* hexagonal CaAgP in P-62m, #189: r²SCAN+rVV10 D_calc 5.05 g/cm3, decomposition energy ΔE_d (compound minus competing phases) -23 meV atom⁻¹, cohesive energy per atom 3.86 eV/atom
* hexagonal EuPt₂In in P6₃/mmc, #194: PBE D_calc 12.59 g/cm3, decomposition energy ΔE_d (compound minus competing phases) 58 meV atom⁻¹, cohesive energy per atom 4.60 eV/atom, N(E_F) 1.09 per eV per atom
* monoclinic BaCo₂(PO₄)₂·H₂O in C2, #5: a test of r²SCAN+U's magnetic order (no splitting calculated) average altermagnetic spin splitting (HSE06) 0.000 eV
* hexagonal Ba₃Nb₆Si₄O₂₆ in P-62m, #189: r2SCAN D_calc 4.55 g/cm3, decomposition energy ΔE_d (compound minus competing phases) -14 meV atom⁻¹, cohesive energy per atom 6.62 eV/atom
* tetragonal TbCo₂Ge₂ in I4/mmm, #139: PBE cell volume per atom 15.9 Å³ per atom [observed: volume 15.99 Å³/atom (diffraction)]
* tetragonal NpNiB₄ in I4/mmm, #139: r2SCAN ΔE_f -0.17 eV/atom
* orthorhombic U₃Pt₄Ge₄ in Immm, #71: r2SCAN D_calc 14.10 g/cm3, decomposition energy ΔE_d (compound minus competing phases) 65 meV atom⁻¹, cohesive energy per atom 5.72 eV/atom, N(E_F) 0.74 per eV per atom
* U4Ir7Si6 in Im-3m: r2SCAN calculated band-gap energy 0.00 eV
* cubic Li₆OI₄ in Im-3m, #229: r²SCAN+rVV10 net spin moment 0.00 Bohr magnetons per atom
* triclinic WTe₂Cl₆ in P-1, #2: r²SCAN+U+rVV10 ΔE_f -0.74 eV/atom
* monoclinic FeCr₅S₈ in C2/m, #12: r2SCAN ΔE_f -0.96 eV/atom
* tetragonal Pb₂OF₂ in P4₂/nmc, #137: r2SCAN D_calc 8.08 g/cm3, decomposition energy ΔE_d (compound minus competing phases) -12 meV atom⁻¹, cohesive energy per atom 4.09 eV/atom [observed: density 8.16 g/cm³ (single crystal, measured density)]
* V4S3Cl2 in R3m: r2SCAN ΔE_f -1.45 eV/atom
* monoclinic RbLaGeS₄ in P2₁, #4: HSE06 calculated band-gap energy 3.40 eV
* Cs3PtI in P-6m2: r²SCAN+rVV10 net spin moment 0.00 Bohr magnetons per atom
* cubic La₆MgInC₂ in Fm-3m, #225: r²SCAN+rVV10 cell volume per atom 29.0 Å³ per atom